DFT results

Formula & Symmetry & experiment & Method & Formation enthalpy [eV atom⁻¹] \\
\hline
NaMo3Se3 & P6_3/m & - & DFT (r2SCAN) & -0.76 \\
NaPuMoO4(SeO4) & I-4 & - & r2SCAN+U & -2.08 \\
La2Ni4GeSi3 & P-4m2 & - & DFT (r2SCAN) & -0.75 \\
NpO2Cl2 & Pnma & - & DFT (r2SCAN) & -2.40 \\
Mg4CuGa & I422 & - & DFT (r2SCAN) & -0.11 \\
KTlAu2Te2 & P-3m1 & - & r2SCAN+rVV10 & -0.46 \\
Zn2TeF8 & C2/m & - & DFT (r2SCAN) & -2.30 \\
YPd4In6 & I-42m & - & DFT (r2SCAN) & -0.59 \\
ScTaFeCo & F-43m & - & DFT (r2SCAN) & -0.11 \\
Pd6Au5As & Immm & - & DFT (r2SCAN) & -0.19 \\
La2Mg4CoPd & Amm2 & - & DFT (r2SCAN) & -0.27 \\
YInSn2Br8 & P2/m & - & r2SCAN+rVV10 & -1.19 \\
WNi12In3 & P4/mmm & - & DFT (r2SCAN) & -0.06 \\
Ba2Rh4Sn3Bi & P-4m2 & - & DFT (r2SCAN) & -0.60 \\
K3USb3Se8 & R-3m & - & r2SCAN+rVV10 & -0.93 \\
Y8P3NSe3 & R-3m & - & DFT (r2SCAN) & -1.80 \\
LaCuZn2Ga & Imm2 & - & DFT (r2SCAN) & -0.41 \\
FrLiAt2 & P4/nmm & - & r2SCAN+rVV10 & -1.34 \\
CsRb2MnH6 & Fm-3m & - & DFT (r2SCAN) & -0.17 \\
VMn6Ge & P4/mmm & - & DFT (r2SCAN) & -0.11 \\
SrCaCu2O4 & I4/mmm & - & r2SCAN+U & -2.00 \\
Na2Ru2O7 & C2/m & - & DFT (r2SCAN) & -1.26 \\
K6Tl2Sb3 & C2/c & - & r2SCAN+rVV10 & -0.52 \\
BaIrIn3 & I4mm & - & DFT (r2SCAN) & -0.44 \\
K3DyHo2O6 & C2/m & - & DFT (r2SCAN) & -3.05 \\
Fe5Zn4 & I4/mmm & - & DFT (r2SCAN) & 0.01 \\
Rh2AuZn3 & Cmmm & - & DFT (r2SCAN) & -0.44 \\
YFeRhGe2 & I-4m2 & - & DFT (r2SCAN) & -0.67 \\
ZnMnGa4Se8 & C2 & - & r2SCAN+rVV10 & -0.77 \\
Ti2Cu3 & Cmcm & Ti2Cu3 (P4/nmm): formation enthalpy = -46.8 kJ/mol (calorimetry) & DFT (r2SCAN) & -0.11 \\
Ca2PdPt4Si3 & P-4m2 & - & DFT (r2SCAN) & -0.91 \\
La2ON & P-3m1 & - & DFT (r2SCAN) & -2.29 \\